Q: What does HSE12s give for Eu3Bi2 (P-3m1) (remark: without LO-TO splitting)?
A: The highest phonon wavenumber at q = 0 (without LO–TO splitting) is 100 cm⁻¹.

Task: estimate the HSE06 result for InGeSb (Cm) (remark: without LO-TO splitting).
Answer: highest phonon wavenumber at q = 0 (without LO–TO splitting) 128 cm⁻¹

Task: estimate the PBEsol result for Cu2ZnSnS4 (I-4) (remark: without LO-TO splitting).
Answer: highest phonon wavenumber at q = 0 (without LO–TO splitting) 339 cm⁻¹
In the lab, it shows a highest zone-centre phonon of 352 cm⁻¹ (single crystal, polarised Raman scattering).

Task: estimate the PBEsol result for Sc3Pd2Pt (P4/mmm) (remark: without LO-TO splitting).
Answer: highest phonon wavenumber at q = 0 (without LO–TO splitting) 248 cm⁻¹

Q: What does PET-OMat-S (machine-learned potential) give for Sc4RuAg3 (P4/mmm) (remark: without LO-TO splitting)?
A: The highest phonon wavenumber at q = 0 (without LO–TO splitting) is 287 cm⁻¹.

Task: estimate the PET-OMat-S (machine-learned potential) result for MoFeCoSi (F-43m) (remark: without LO-TO splitting).
Answer: highest phonon wavenumber at q = 0 (without LO–TO splitting) 278 cm⁻¹

Q: What does PBEsol give for Ga4AlN2As3 (R3m) (remark: without LO-TO splitting)?
A: The highest phonon wavenumber at q = 0 (without LO–TO splitting) is 677 cm⁻¹.

Task: estimate the BEEF-vdW result for LaCu2Zn2 (I4/mmm) (remark: without LO-TO splitting).
Answer: highest phonon wavenumber at q = 0 (without LO–TO splitting) 186 cm⁻¹

Task: estimate the r2SCAN result for Mg3Cd (Fm-3m) (on the lattice of Mg3Nd) (remark: without LO-TO splitting).
Answer: highest phonon wavenumber at q = 0 (without LO–TO splitting) 176 cm⁻¹

Q: What does r2SCAN give for WRh4 (I4/mmm) (remark: without LO-TO splitting)?
A: The highest phonon wavenumber at q = 0 (without LO–TO splitting) is 237 cm⁻¹.

Task: estimate the PET-OMAD-S (machine-learned potential) result for TaTiWMo (F-43m) (remark: without LO-TO splitting).
Answer: highest phonon wavenumber at q = 0 (without LO–TO splitting) 262 cm⁻¹

Task: estimate the r2SCAN result for MgMnCo2 (P4/mmm) (remark: without LO-TO splitting).
Answer: highest phonon wavenumber at q = 0 (without LO–TO splitting) 293 cm⁻¹

Q: What does PET-MAD-S 1.6 (machine-learned potential) give for PdCd (Pm-3m) (remark: without LO-TO splitting)?
A: The highest phonon wavenumber at q = 0 (without LO–TO splitting) is 168 cm⁻¹.

Task: estimate the PBEsol result for Mg3NSb (Pm-3m) (remark: without LO-TO splitting).
Answer: highest phonon wavenumber at q = 0 (without LO–TO splitting) 453 cm⁻¹

Q: What does LDA give for rock-salt magnesium selenide (+3.6% [001] uniaxial strain) (remark: without LO-TO splitting)?
A: The highest phonon wavenumber at q = 0 (without LO–TO splitting) is 213 cm⁻¹.

Q: What does r2SCAN give for Ti6C (P-31m) (remark: without LO-TO splitting)?
A: The highest phonon wavenumber at q = 0 (without LO–TO splitting) is 596 cm⁻¹.

Task: estimate the PBEsol result for Ba4BiTe2I (I4/mmm) (remark: without LO-TO splitting).
Answer: highest phonon wavenumber at q = 0 (without LO–TO splitting) 103 cm⁻¹

Task: estimate the HSE03 result for CaCu4In (F-43m) (uniaxially strained by +1.5% along [001], zero transverse strain) (remark: without LO-TO splitting).
Answer: highest phonon wavenumber at q = 0 (without LO–TO splitting) 224 cm⁻¹

Q: What does PET-OMAD-S (machine-learned potential) give for ordered Ga0.75Al0.25As0.25Sb0.75 (P3m1) (-1% [11-20] uniaxial strain) (remark: without LO-TO splitting)?
A: The highest phonon wavenumber at q = 0 (without LO–TO splitting) is 323 cm⁻¹.

Q: What does r2SCAN give for MoZn2Al (P4/mmm) (sheared by +4.5% between the [100] and [001] axes) (remark: without LO-TO splitting)?
A: The highest phonon wavenumber at q = 0 (without LO–TO splitting) is 345 cm⁻¹.

Task: estimate the r2SCAN result for SrNbNO2 (I4cm) (-0.5% [110] uniaxial strain) (remark: without LO-TO splitting).
Answer: highest phonon wavenumber at q = 0 (without LO–TO splitting) 926 cm⁻¹

Task: estimate the HSE06 result for Tl4SbBi3 (P-43m) (remark: without LO-TO splitting).
Answer: highest phonon wavenumber at q = 0 (without LO–TO splitting) 132 cm⁻¹

Q: What does r2SCAN+D3(BJ) give for ordered Cs0.5Rb0.5NaSe (P4mm) (remark: without LO-TO splitting)?
A: The highest phonon wavenumber at q = 0 (without LO–TO splitting) is 200 cm⁻¹.

Q: What does r2SCAN+D3(BJ) give for As2SSe2 (C2/m) (remark: without LO-TO splitting)?
A: The highest phonon wavenumber at q = 0 (without LO–TO splitting) is 338 cm⁻¹.